At the PET-MAD-S 1.6+D3(BJ) (machine-learned potential) level, MgZn4S4Te (R3m, rhombohedral) shows a cell volume per atom of 21.5 Å3/atom.
At the r²SCAN+rVV10 level, NbCo2B4 (niobium cobalt boride) (Immm, orthorhombic) shows a cell volume per atom of 8.3 Å3/atom.
At the r2SCAN level, Ba2TiPbO6 (barium titanium lead oxide) (Amm2, orthorhombic) shows a cell volume per atom of 14.6 Å3/atom.
At the PET-MAD-S 1.6 (machine-learned potential) level, the Y-Au-Al compound YAu2Al2 (I4/mmm, tetragonal) shows a cell volume per atom of 19.6 Å3/atom.
According to r2SCAN, LiScSn2O6 (lithium scandium tin oxide) (R3, rhombohedral) ([0001] axis strained uniaxially by -1.2%) has a cell volume per atom of 11.4 Å3/atom.
At the LDA level, BaAgP (barium silver phosphide) (P-6m2, hexagonal) shows a cell volume per atom of 24.5 Å3/atom. Experimentally, BaAgP (P63/mmc) has a volume of 25.76 Å³/atom (diffraction).
According to CHGNet 0.3.0 (machine-learned potential), MgIn2SnAs4 (magnesium indium tin arsenide) (I-42m, tetragonal) (+1% equibiaxial strain in (001)) has a cell volume per atom of 28.9 Å3/atom.
According to SOGGA, Ti3Fe3Ir3InGa2 (Imm2, orthorhombic) has a cell volume per atom of 13.4 Å3/atom.
According to r2SCAN, RuWO5 (ruthenium tungsten oxide) (Amm2, orthorhombic) has a cell volume per atom of 12.8 Å3/atom.
At the optB88-vdW level, Li2GeSSe2 (Cmc21, orthorhombic) shows a cell volume per atom of 23.0 Å3/atom.
At the HSE06 level, ZrHfNiSi3 (zirconium hafnium nickel silicide) (Amm2, orthorhombic) shows a cell volume per atom of 16.2 Å3/atom.
At the PBEsol level, KAg2VO4 (I-42m) (at 2.5 GPa) shows a cell volume per atom of 14.3 Å3/atom.
According to LDA, ZnAlGaSe3Te (P1, triclinic) has a cell volume per atom of 24.5 Å3/atom.
At the PBEsol+D3 level, hcp Cd shows a cell volume per atom of 20.4 Å3/atom. When it is measured, the volume is 21.59 Å³/atom (diffraction).
According to r2SCAN, MnIn (Pm-3m) (remark: not the ground state) has a cell volume per atom of 19.0 Å3/atom.
According to LDA, full-Heusler MnCo2Si has a cell volume per atom of 10.5 Å3/atom. Experimentally, it has a volume of 11.09 Å³/atom (diffraction).